First-principles data

Task: estimate the r2SCAN+rVV10 result for ZnSnS [P21].
Answer: heat of formation -0.6 eV per atom

Q: What does DFT-PBEsol give for Y3FeC [Cmcm]?
A: The mean atomic volume is 20 Å³ per atom.

Task: estimate the r2SCAN+U result for Y2AgNiO5 [Immm, No. 71].
Answer: lowest energy among non-FM spin configurations, referenced to FM -14 meV per magnetic atom

Task: estimate the DFT-r2SCAN result for Co2Rh3Ge3 [Pbam, No. 55].
Answer: largest atomic magnetic moment 1.25 Bohr magnetons, spontaneous magnetization 0.00 T, modulus of the electron spin polarization P(E_F) 0.00 % and lowest energy among non-FM spin configurations, referenced to FM -64 meV per magnetic atom

Task: estimate the r2SCANh result for BiNbReO6 [R3, No. 146].
Answer: computed VBM–CBM gap 1.3 eV

Q: What does DFT-r2SCAN give for Al3NbO6 [Cmcm] (no spin)?
A: The mass density is 4.52 g/cm3 and the cohesive energy is 6.50 eV per atom.

Q: What does r2SCAN+rVV10 give for LaAlSiS5 [P212121]?
A: The heat of formation is -1.5 eV per atom.

Q: What does DFT-r2SCAN give for the (20-21) facet of pentanickel tetraphosphide (Ni5P4) [P3m1, No. 156] (spin-restricted)?
A: The surface energy is 0.9 J m-2.

Task: estimate the DFT-r2SCAN result for Hf5B2 [C2/c].
Answer: magnetic moment 0.0 μ_B/atom

Q: What does r2SCAN+rVV10 give for holmium oxychloride (HoOCl) [Pmmn, No. 59]?
A: The modulus of elasticity in shear is 20 GPa and the Young modulus is 51 GPa.

Q: What does DFT-r2SCAN give for RhPdCu2 [Fm-3m, No. 225]?
A: The heat of formation is 0.0 eV per atom.

Q: What does DFT-r2SCAN give for SrZnBeN2 [Fmmm, No. 69]?
A: The computed VBM–CBM gap is 1.9 eV.

Task: estimate the DFT-HSE06 result for alpha-NiS [P63/mmc].
Answer: computed VBM–CBM gap 2.1 eV
In experiments on it, the band gap is 0.15 eV (hexagonal NiAs-type, low-temperature phase, single crystal, optical reflectivity).

Q: What does r2SCAN+rVV10 give for HgGeSb2 [I-42d, No. 122]?
A: The mass density is 6.92 g/cm3, the cohesive energy is 2.50 eV per atom and the D(E_F) is 0.023 per eV per atom.

Task: estimate the DFT-HSE06 result for MgNi4CrO7 [C2/m, No. 12].
Answer: largest atomic magnetic moment 2.43 Bohr magnetons, spontaneous magnetization 0.00 T and lowest energy among non-FM spin configurations, referenced to FM -63 meV per magnetic atom

Task: estimate the HSE06+D3 result for ScSn2SbS6 [P21/c].
Answer: heat of formation -0.9 eV per atom